{"formula": "monoclinic ordered NbAs0.5P0.5 (010) surface", "sg": "#7", "case": "4.8 Å thick film", "xc": "DFT-PBEsol", "electron work function [eV]": 4.71}
{"formula": "orthorhombic tantalum hemicarbide (Ta2C)", "sg": "#60", "case": "(001) facet, 8.1 Å thick film", "xc": "WC", "calculated E_gap [eV]": 0.00, "experiment": "bulk Ta2C (hexagonal L'3 type, P63/mmc): band gap 0 eV (a metal, no gap)"}
{"formula": "monoclinic Sn2PtSSe5", "sg": "#8", "xc": "DFT-r2SCAN", "remark": "doubtful: it includes the strain energy of another functional's geometry", "formation energy [eV atom⁻¹]": -0.45}
{"formula": "tetragonal ordered Na0.5Li0.5Cl (110) surface", "sg": "#123", "case": "8.1 Å thick film", "xc": "DFT-PBE", "ionisation energy [eV]": 6.73}
{"formula": "monoclinic InScAl2O6", "sg": "#8", "xc": "DFT-r2SCAN", "calculated density [g/cm^3]": 4.749, "mean NN distance [Å]": 1.880, "mean separation ⟨d⟩ between scandium and its 6 closest neighbors [Å]": 2.148}
{"formula": "orthorhombic ordered Cd0.8Hg0.2Se0.4Te0.6", "sg": "#44", "case": "neutral Se vacancy (site 2 of 2), 30-atom supercell, elemental reference states", "xc": "DFT-PBEsol", "formation energy [eV]": 2.54}
{"formula": "MgCl2", "sg": "P42/mnm", "case": "Te substituting for Cl, under -1% of biaxial strain in the (001) plane, 1 in 16", "xc": "DFT-r2SCAN", "remark": "doubtful: it includes the strain energy of another functional's geometry", "substitutional energy [eV]": 3.76}
{"formula": "orthorhombic LiGe2N3", "sg": "#36", "case": "neutral Ge vacancy, 36-atom supercell", "xc": "DFT-r2SCAN", "net spin magnetic moment per cell [μ_B]": 4, "maximum local spin moment [μ_B]": 1.130}
{"formula": "diamond-cubic Ge", "sg": "Fd-3m", "xc": "GFN1-xTB (tight binding)", "volume [A^3/atom]": 24.4, "experiment": "volume 22.63 Å³/atom (298 K, diffraction)"}
{"formula": "monoclinic Mo3S4SeTe", "sg": "#8", "xc": "r2SCAN+D3(BJ)", "a [Å]": 13.06, "b [Å]": 3.252, "lattice constant c [Å]": 9.973}
{"formula": "trigonal Zr3Ta3Al2C4", "sg": "#164", "case": "neutral Zr vacancy (6-fold site), 36-atom supercell", "xc": "DFT-r2SCAN", "mean radial displacement of the defect's first coordination shell (positive outward) [Å]": 0.075, "maximum atomic displacement in the host lattice [Å]": 0.094}
{"formula": "YGa2N3", "sg": "P3m1", "case": "neutral N interstitial, 24-atom cell, from the pure elements", "xc": "DFT-PBEsol", "remark": "doubtful: it includes the strain energy of another functional's geometry", "formation energy [eV]": 2.30}
{"formula": "monoclinic ordered GaTe0.25Se0.25S0.5", "sg": "#8", "case": "two-dimensional crystal, 2 monolayers", "xc": "DFT (LDA)", "remark": "doubtful", "ionisation energy [eV]": 5.79}
{"formula": "MgHg3Zn2O6", "sg": "P3m1", "case": "Mn substituting for Zn (site 2 of 2), 1 in 6", "xc": "DFT (LDA)", "remark": "doubtful: the moment doesn't fit the electron count, so bands are partly filled on this k-mesh", "calculated electronic gap between occupied and empty levels [eV]": 0.000}
{"formula": "hexagonal tungsten mononitride", "sg": "#187", "case": "neutral W vacancy, 36-site supercell, μ_W at the W-rich limit", "xc": "SevenNet-0 (machine-learned potential)", "formation energy [eV]": -0.61}
{"formula": "hexagonal Nb3CN2 (11-20) surface", "sg": "#187", "case": "6.0 Å thick film", "xc": "r2SCAN+D3(BJ)", "electron work function [eV]": 4.07}
{"formula": "α-cristobalite silica", "sg": "#92", "xc": "DFT-PBEsol", "formation energy [eV atom⁻¹]": -2.88, "experiment": "formation enthalpy -909.5 kJ/mol, or -3.142 eV/atom (α-cristobalite, 298 K)"}
{"formula": "rhombohedral Li4Mg2AuGa (11-20) surface", "sg": "#160", "case": "4.6 Å thick film", "xc": "WC", "electron work function [eV]": 2.82}
{"formula": "tetragonal ordered Mg0.25Cd0.75Cu2", "sg": "#115", "xc": "DFT-PBEsol", "formation energy [eV atom⁻¹]": -0.04}
{"formula": "trigonal HfSSe", "sg": "#156", "case": "two-dimensional crystal, 5 monolayers", "xc": "PBE+D3(BJ)", "mean NN distance [Å]": 2.585, "thickness d from the bottommost to the topmost atom [Å]": 26.76, "mean spacing of neighbouring layers [Å]": 5.929}
{"formula": "tetragonal calcium fluoride (CaF2)", "sg": "#139", "case": "neutral F interstitial, +1.5% biaxial strain in the (001) plane, 24-atom supercell", "xc": "DFT-PBE", "net spin magnetic moment per cell [μ_B]": 1, "maximum local spin moment [μ_B]": 0.456}
{"formula": "rhombohedral silver antimony telluride (11-20) surface", "case": "6.5 Å thick film", "xc": "revPBE+D3(BJ)", "electron work function [eV]": 4.53}
{"formula": "monoclinic ordered W0.5Mo0.5Si2", "sg": "#12", "case": "neutral Mo antisite on the W site, 36-atom supercell", "xc": "DFT-PBE", "density of states N(E) averaged over approximately EF ± 0.4 eV [states/eV per atom]": 0.122}
{"formula": "orthorhombic La2Co3 (110) surface", "sg": "#64", "case": "8.5 Å thick film", "xc": "DFT-r2SCAN", "calculated E_gap [eV]": 0.00}
{"formula": "V2N", "sg": "I41/amd", "xc": "vdW-DF2", "volume [A^3/atom]": 11.1}
{"formula": "rhombohedral AuAg", "sg": "#166", "xc": "DFT-PBE", "density of states N(E) averaged over approximately EF ± 0.2 eV [states/eV per atom]": 0.289, "average Fermi velocity [10⁵ m/s]": 13.20}
{"formula": "rhombohedral ordered Ga0.4Al0.6As0.8Sb0.2", "sg": "#160", "xc": "DFT-PBEsol", "compression modulus [GPa]": 66}
{"formula": "rhombohedral SnPS3", "sg": "#148", "xc": "HSE06@PBE", "calculated smallest direct gap [eV]": 2.358}
{"formula": "orthorhombic lanthanum lutetium oxide (LaLuO3)", "sg": "#62", "xc": "PET-OMat-S (machine-learned potential)", "volume [A^3/atom]": 14.7}
{"formula": "hexagonal AlSnN2H", "sg": "#187", "case": "neutral H vacancy, 30-atom supercell, elemental reference states", "xc": "rSCAN", "remark": "doubtful: it includes the strain energy of another functional's geometry", "formation energy [eV]": 0.69}
{"formula": "Cu2InGaO4", "sg": "P-3m1", "xc": "DFT-PBEsol", "a [Å]": 3.137, "lattice constant c [Å]": 11.54, "calculated density [g/cm^3]": 6.340, "mean NN distance [Å]": 1.899, "mean separation ⟨d⟩ between gallium and its 6 closest neighbors [Å]": 2.047}
{"formula": "trigonal Hg3S2Te", "sg": "#156", "case": "neutral Hg antisite on the Te site, 24-atom supercell, elemental reference states", "xc": "DFT-r2SCAN", "remark": "doubtful: it includes the strain energy of another functional's geometry", "formation energy [eV]": 1.44}